Mo4AlC3 (space group P63/mmc, no. 194)
functional: PET-OMat-S (machine-learned potential)
C44: 122.0 GPa
VRH Poisson's ratio: 0.269
longitudinal wave speed cL in a polycrystal: 6.903 km/s
S-wave velocity of the polycrystalline material: 3.879 km/s
Debye temperature from elastic wave velocities: 561.0 K

fcc Co
functional: DFT (PBEsol)
bulk modulus K: 242 GPa
measured: bulk modulus 182 GPa (300 K)

W3MoB8 (space group P3m1), +1.6% uniaxial strain along [0001]
functional: MACE-MPA-0 (machine-learned potential)
volume per atom: 9.4 A^3/atom

MgY2Te4 (space group P-6m2, no. 187), biaxially strained by +1% in the (0001) plane
functional: DFT (PBE)
remark: without LO-TO splitting
maximum zone-center phonon frequency (no LO-TO splitting): 243 1/cm

L12 AuPd3
functional: DFT (PBEsol)
electronic DOS in a window of about ±0.2 eV centered on the Fermi energy: 1.311 states/eV per atom

CuAlNBr (space group R3m, no. 160)
functional: rev-vdW-DF2
enthalpy of formation: -0.04 eV per atom

LiNbO2 (space group P63/mmc)
functional: DFT (PBEsol)
lowest zone-center optical phonon frequency (negative if imaginary): 70.54 1/cm

LaNbO4 (space group P-4m2, no. 115), in the unit cell of YNbO4
functional: r²SCAN+D3(BJ)-ATM
harmonic mean of the directional hole effective masses: 1.184 m_e

beta-BiI, +0.5% axial strain in the [100] direction
functional: r²SCAN+D3(BJ)
harmonic mean of the directional hole effective masses: 0.684 m_e

ZnAl2O4 spinel (space group Fd-3m, no. 227), ε_biax = +2.4% in the (001) plane, all other strains zero
functional: rSCAN
calculated electronic band gap: 4.39 eV

MoCrSi2 (space group P21, no. 4), biaxially strained by -1.6% in the (001) plane
functional: DFT (r2SCAN)
remark: doubtful
net magnetization: 0.44 Bohr magnetons per atom

Mn2Al2PbSi (space group P4mm), no spin
functional: rSCAN
electronic DOS in a window of about ±0.4 eV centered on the Fermi energy: 0.840 states/eV per atom

PtLi4 (space group Im-3m, no. 229)
functional: PET-OMat-S (machine-learned potential)
enthalpy of formation: -0.22 eV per atom

ordered MoSSe0.25Te0.75 (space group Cm, no. 8)
functional: GLLB-SC
remark: doubtful: the gap is so narrow that the bands may be inverted
harmonic mean of the directional hole effective masses: 2.208 m_e

Li3AgCl4 (space group R-3m, no. 166)
functional: SevenNet-l3i5+D3(BJ) (machine-learned potential)
volume per atom: 17.3 A^3/atom

ordered HgSe0.2Te0.8 (space group Cm, no. 8), biaxially strained by +0.5% in the (001) plane
functional: PET-OMat-S+D3(BJ) (machine-learned potential)
volume per atom: 34.1 A^3/atom